* monoclinic Pb<sub>2</sub>Cd<sub>2</sub>SnSe<sub>5</sub> (space group No. 8), in the unit cell of Pb<sub>2</sub>Cd<sub>2</sub>ZnSe<sub>5</sub>: PBEsol calculated smallest direct gap 0.843 eV
* tetragonal TiPd<sub>2</sub> (space group No. 139): r2SCAN density of states within about 0.2 eV of the Fermi level 0.651 states/eV per atom, mean Fermi velocity 3.382 10⁵ m/s
* orthorhombic La<sub>3</sub>CuZn<sub>2</sub>CdSi<sub>2</sub> (space group No. 38): BEEF-vdW density of states within about 0.2 eV of the Fermi level 0.469 states/eV per atom
* monoclinic C<sub>16</sub>H<sub>8</sub>Br<sub>8</sub>GaS<sub>4</sub>Se<sub>8</sub> (space group No. 15), uniaxial strain ∥ [001]: +0.5%: r2SCAN+D3(BJ) density of states within about 0.4 eV of the Fermi level 0.068 states/eV per atom
* Ga4NP2As (space group Cm), -1.5% uniaxial strain along [001]: HSE06 calculated band gap 0.6 eV
* As10Te3 (space group R-3m): r2SCAN+D3(BJ) formation energy 0.0 eV per atom
* 87R-carborundum (space group No. 160): r2SCAN+D3(BJ) calculated smallest direct gap 3.518 eV [lab value: SiC (cubic, F-43m): smallest direct gap = 6.0 eV (300 K)]
* rhombohedral Nb<sub>6</sub>Fe<sub>7</sub> (space group No. 166), pressure: 4 GPa: r2SCAN density of states within about 0.4 eV of the Fermi level 0.918 states/eV per atom, spin polarisation near the Fermi level 4.25 %, largest spin moment on one atom 2.297 μB
* stannite Cu2CdSnS4 (space group I-42m), -0.5% uniaxial strain along [110]: r2SCAN calculated smallest direct gap 0.327 eV [lab value: unstrained Cu2CdSnS4 (I-42m): band gap = 1.45 eV]
* GeSiC (space group Ima2), at 9 GPa: SOGGA volume 12 Å³ per atom
* cubic Mg<sub>2</sub>Pd<sub>6</sub>B (space group No. 225), uniaxial strain ∥ [110]: +3%: r2SCAN volume 15 Å³ per atom
* cubic ordered Sc<sub>0.25</sub>Al<sub>0.75</sub>N (space group No. 215): PBEsol volume 11 Å³ per atom
* trigonal SrRu<sub>2</sub>S<sub>6</sub> (space group No. 162): PBEsol (remark: without LO-TO splitting) highest zone-center phonon frequency 373 cm⁻¹
* hexagonal MnNi<sub>6</sub>Ga (space group No. 187): r2SCAN net magnetic moment 0.8 μB per atom
* Li3NiO2 (space group P42/mnm): PBEsol formation energy -1.3 eV per atom
* orthorhombic HfZr<sub>2</sub>Pt<sub>4</sub>Ge<sub>4</sub> (space group No. 71): BEEF-vdW (remark: doubtful: it includes the strain energy of another functional's geometry) formation energy -0.7 eV per atom
* monoclinic ordered YAuSi<sub>0.25</sub>Ge<sub>0.75</sub> (space group No. 8), under biaxial strain of +2.4% in the (010) plane: HISS calculated band gap 0.0 eV
* monoclinic P<sub>4</sub>Se<sub>2</sub>S<sub>3</sub> (space group No. 15): r2SCAN+D3(BJ) mean electron effective mass 0.53 electron masses
* Ge4S2SeTe (space group R3m), R3m order with 10% unlike pairs: MS1 (remark: doubtful: it includes the strain energy of another functional's geometry) energy relative to the R3m order with 20% unlike pairs 2.433 meV/atom
* rhombohedral HfZr<sub>7</sub>C<sub>4</sub>N (space group No. 160): r2SCAN lattice constant a 6.627 Å, lattice constant c 16.13 Å, density 7.141 g/cm³, mean distance to the nearest neighbour 2.286 Å
* NbAs (space group I41md), +3.38% shear strain between [001] and [110]: rSCAN energy relative to the unstrained cell 5.209 meV/atom, shear stress 2.885 GPa
* χ-WCo<sub>3</sub>, ferromagnetic: TM density of states within about 0.2 eV of the Fermi level 0.548 states/eV per atom, spin polarisation near the Fermi level -20.80 %, largest spin moment on one atom 0.396 μB
* rhombohedral ordered Mg<sub>0.5</sub>Zn<sub>0.5</sub>HfPt<sub>2</sub> (space group No. 166), uniaxial strain ∥ [0001]: +1.2%: HSE06 volume 17 Å³ per atom
* tetragonal TiMo (space group No. 129), in the unit cell of MoW: HSE06 calculated band gap 0.0 eV
* monoclinic Cu<sub>2</sub>HfSSe<sub>2</sub> (space group No. 12): r2SCAN mean electron effective mass 0.93 electron masses
* tetragonal V<sub>3</sub>Ta<sub>5</sub> (space group No. 123): OFR2 density of states within about 0.2 eV of the Fermi level 1.635 states/eV per atom
* AsSb3S3Te3 (space group Pm): r2SCAN+D3(BJ) formation energy -0.1 eV per atom
* rhombohedral Mn<sub>3</sub>Fe<sub>2</sub>Pd<sub>2</sub> (space group No. 160), in the unit cell of Mn<sub>3</sub>Fe<sub>2</sub>Co<sub>2</sub>: r2SCAN+rVV10 density of states within about 0.2 eV of the Fermi level 1.278 states/eV per atom
* orthorhombic ordered W<sub>0.75</sub>Mo<sub>0.25</sub>N (space group No. 42): PET-OMAD-S (machine-learned potential) bulk modulus 351 GPa
* monoclinic PtZr<sub>2</sub>Se<sub>3</sub>Te<sub>2</sub>S (space group No. 8): rev-vdW-DF2 volume 26 Å³ per atom
* Cs2NaP (space group P63/mmc): LDA (remark: doubtful: it relaxed to a cell whose proportions differ from the given one's by over 8%; without LO-TO splitting) highest zone-center phonon frequency 182 cm⁻¹
* rhombohedral Sr<sub>2</sub>OsBiO<sub>6</sub> (space group No. 148): PBEsol+SOC net magnetic moment 0.2 μB per atom